Computed values

Compound	Space group	Case	Theory	Atomic volume [A^3/atom]	expt.
YInN2	P-3m1	-	PET-OMat-S (machine-learned potential)	13.9	-
Al4Co2CuPt	P1	+0.8% uniaxial strain along [001]	DFT (PBEsol)	12.8	-
Bi2HgO6Ti	P4mm	at 2 GPa	PET-OMat-S+D3(BJ) (machine-learned potential)	14.8	-
CaF2-type cobalt disilicide	-	-1% biaxial strain in the (001) plane	DFT (PBEsol)	12.5	unstrained CoSi2 (Fm-3m): volume = 12.87 Å³/atom (diffraction)
SeTe3W2	Pm	-	DFT (LDA)	23.4	-
Ca2CdMgPd	Imm2	-	DFT (PBEsol)	24.7	-
Hg4S3Te	I-42m	Fmm2 order	SevenNet-l3i5 (machine-learned potential)	29.2	-
Pb3SeO6	Cmcm	-	r2SCAN+rVV10	18.7	-
Mo3S8W	Pmm2	-	PET-OMat-S+D3(BJ) (machine-learned potential)	17.5	-
AlGaLu2O6	Cm	-	DFT (PBEsol)	11.5	-
zirconium nitride	P63/mmc	-	DFT (PBEsol)	12.3	ZrN (Fm-3m): volume = 11.99 Å³/atom (diffraction)
Ag3AuSb2Sr	R3m	-	DFT (LDA)	21.5	-
O6RuSr2Ti	I4/m	-	SevenNet-0 (machine-learned potential)	12.4	-
scandium niobate	P-4m2	at 20 GPa	PET-OMAD-S (machine-learned potential)	9.5	-
β-bismuth trifluoride	-	-	DFT (PBE)	14.8	BiF3 (Fm-3m): volume = 12.10 Å³/atom (295 K, diffraction)
CHfNTa	R3m	-	DFT (PBE)	11.4	-
Cd2Mg2O7Zn3	R3m	-	BLYP+D3	13.8	-
Ag2MnSnS4	I-42m	-	MACE-MPA-0 (machine-learned potential)	23.9	-
MoO7Sr3Ti	I4mm	+1% biaxial strain in the (100) plane	DFT (PBE)	13.6	-
GeO8Si3	C2	+1.6% uniaxial strain along [010]	DFT (PBEsol)	14.8	-
BP2Sc	Amm2	at 4 GPa	PET-OMAD-S (machine-learned potential)	14.7	-
Ga4PSb3	Pmm2	-	PET-MAD-S 1.6 (machine-learned potential)	26.5	-
AlGaIn6S8	Amm2	-	MACE-MPA-0 (machine-learned potential)	26.9	-
GaAl3N4	Pm	-	DFT (r2SCAN)	10.6	-